Simulation summary

r2SCAN meta-GGA predicts that SnTiSi$_2$O$_8$ (C2, No. 5) (remark: doubtful: the cells may differ in a second way, such as a distortion that only some of them made, so their differences needn't come from the stated change) has a theoretical band gap of 4.3 eV.
DFT (PBEsol) predicts that MoTaN$_2$ (Imm2, No. 44) ([010] axis strained uniaxially by -2.4%) has a theoretical band gap of 0.0 eV.
r2SCAN meta-GGA predicts that Ge3Si5 (Amm2) (+1% biaxial strain in the (100) plane) has a theoretical band gap of 0.5 eV.
HSEsol predicts that wurtzite GaSb (P63mc) (remark: doubtful: the result may owe much to the strain of another method's geometry) has a theoretical band gap of 0.4 eV. Measurements on GaSb (P63mc) find a band gap of 0.84 eV (nanostructure, monochromated valence EELS onset).
r2SCAN meta-GGA predicts that PtPdSi2 (P21/m) has a theoretical band gap of 0.0 eV.
HSE06@PBE gives In$_2$SeS (Pm, No. 6) ([100] axis strained uniaxially by -3%) a theoretical band gap of 1.4 eV.
SCAN predicts that AgLaSb$_2$ (P4/nmm, No. 129) has a theoretical band gap of 0.0 eV. As measured, AgLaSb2 (P4/nmm) has a band gap of 0 eV (a metal, no gap).
DFT (PBEsol) predicts that cubic WO$_3$ (+1.6% equibiaxial strain in (111), other strain components zero) has a theoretical band gap of 0.5 eV. Experimentally, unstrained WO3 (P21/c) has a band gap of 2.7 eV.
DFT-LDA gives Nb$_2$S$_3$Se (P3m1, No. 156) (P3m1 configuration, 20% heteroatomic pairs) a theoretical band gap of 0.0 eV.
LDA (VWN) gives an atomically thin sheet of TiSeTe (constrained to the HfSeTe lattice) a theoretical band gap of 0.0 eV.
PBE0 predicts that Ga$_4$PAs$_3$ (R3m, No. 160) (+1% equibiaxial strain in (0001), other strain components zero) has a theoretical band gap of 1.7 eV. As measured, Ga4PAs3 (alloy, F-43m) has a band gap of 1.72 eV (film, photoluminescence).
WC gives WMoN (P2/m) (+4.5% shear strain between [010] and [100]) a theoretical band gap of 0.0 eV.